DFT results

Calculations on Ti$_2$Co$_3$Ni$_2$Al$_3$ (space group P4mm) (under 8 GPa pressure) with DFT (PBEsol) yield a V/N of 11.5 Å^3/atom.
Calculations on In$_3$Ga$_3$NP$_4$As (space group P1) ((010) biaxial strain, ε = -1.5%) with DFT (PBEsol) yield a V/N of 20.8 Å^3/atom.
Calculations on BaCa$_2$Sn (space group Cmcm) ((001) biaxial strain, ε = +1.6%) with AM05 yield a V/N of 39.0 Å^3/atom.
Calculations on Ir2AlIn (space group P-3m1) with DFT (PBEsol) yield a V/N of 15.1 Å^3/atom.
With DFT (PBEsol), we obtain for Ti2Co6B (space group Fm-3m) a V/N of 10.5 Å^3/atom.
With MACE-MPA-0 (machine-learned potential), we obtain for MnNi6Zn (space group P-6m2) a V/N of 11.4 Å^3/atom.
With SevenNet-0 (machine-learned potential), we obtain for Y$_2$CrNiGe$_4$ (space group Amm2) (remark: not the ground state) a V/N of 18.7 Å^3/atom.
Calculations on Ir$_2$Pt$_3$Ni$_2$ (space group R3m) with MACE-MPA-0 (machine-learned potential) yield a V/N of 14.1 Å^3/atom.
Calculations on VF$_4$ (space group P2$_1$/c) (without spin polarization) with vdW-DF-cx yield a V/N of 12.4 Å^3/atom. In experiments on VF4 (P21/c), the volume is 12.83 Å³/atom (diffraction).
With TM, we obtain for HgTa$_2$O$_6$ (space group P4$_2$/mnm) ((001) biaxial strain, ε = -1.5%) a V/N of 12.7 Å^3/atom.
With r2SCAN meta-GGA, we obtain for Ga8P3Sb5 (space group P3m1) a V/N of 25.5 Å^3/atom.
Calculations on Ni$_2$Ag$_2$Sn$_3$ (space group Amm2) with DFT (PBEsol) yield a V/N of 18.6 Å^3/atom.
Calculations on Ga$_2$Al$_4$N$_3$P$_3$ (space group P3m1) with PET-MAD-S 1.6 (machine-learned potential) yield a V/N of 15.0 Å^3/atom.
With HSE06+D3, we obtain for SeO$_2$Cl$_2$ (space group Fdd2) (under 2 GPa pressure) a V/N of 20.9 Å^3/atom.
Calculations on Hf$_3$TaS$_2$Te$_5$Se (space group Pm) ((010) biaxial strain, ε = -3%) with HSE06+D3(BJ) yield a V/N of 23.8 Å^3/atom.
With HSE06 hybrid DFT, we obtain for Mg4HgPbSe4Te2 (space group Cm) (-1.5% biaxial strain in the (010) plane) a V/N of 30.3 Å^3/atom.
With r2SCAN meta-GGA, we obtain for Hf$_2$Nb$_3$WN$_6$ (space group Amm2) a V/N of 10.9 Å^3/atom.
With rigid-ion Morse (force field), we obtain for polar orthorhombic ZrO$_2$ ((010) biaxial strain, ε = +3%) a V/N of 11.9 Å^3/atom. Measurements on unstrained ZrO2 (Pca21) find a volume of 11.28 Å³/atom (diffraction).
Calculations on L12 TiPd$_3$ ((111) biaxial strain, ε = +1.2%) with HSE06 hybrid DFT yield a V/N of 14.9 Å^3/atom. When unstrained TiPd3 (Pm-3m) is measured, the volume is 13.94 Å³/atom (diffraction).
Calculations on CsCdCl2Br (space group P4/mmm) with PET-OMAD-S+D3(BJ) (machine-learned potential) yield a V/N of 28.7 Å^3/atom.
With HSE06 hybrid DFT, we obtain for Mg$_2$Hg$_2$SSe$_3$ (space group R3m) (+1.5% axial strain in the [1$\bar{1}$00] direction) a V/N of 27.1 Å^3/atom.
With r2SCAN meta-GGA, we obtain for AlSiSb (space group P3m1) ((11$\bar{2}$0) biaxial strain, ε = -1.5%) a V/N of 25.8 Å^3/atom.
With r2SCAN+D3(BJ), we obtain for C6H14P4O4Te2 (space group P-1) a V/N of 13.5 Å^3/atom.
With BEEF-vdW, we obtain for Sc3Ag2In (space group P4/mmm) a V/N of 21.4 Å^3/atom.
Calculations on In$_2$Sb$_5$ (space group R$\bar{3}$m) with PET-OMAD-S (machine-learned potential) yield a V/N of 26.2 Å^3/atom.
Calculations on NiCu$_{10}$Al$_3$ (space group P3m1) (under 4 GPa pressure) with EAM (force field) yield a V/N of 12.1 Å^3/atom.
Calculations on CTe$_2$ (space group Pbcn) with HSE06+D3 yield a V/N of 38.6 Å^3/atom.
With r2SCAN+rVV10, we obtain for Ru2GeSi (space group P21) (+1.2% biaxial strain in the (010) plane) a V/N of 13.8 Å^3/atom.
Calculations on Hf2FeZn (space group P4/mmm) with DFT (PBEsol) yield a V/N of 16.1 Å^3/atom.
Calculations on SmFeGe (space group P4/nmm) with DFT (PBEsol) yield a V/N of 18.7 Å^3/atom.
With r2SCAN meta-GGA, we obtain for Ag3Au5Al6 (space group Amm2) (at 7.5 GPa) a V/N of 15.5 Å^3/atom.
With DFT (PBEsol), we obtain for Nb$_5$W$_2$ (space group R$\bar{3}$m) a V/N of 16.9 Å^3/atom.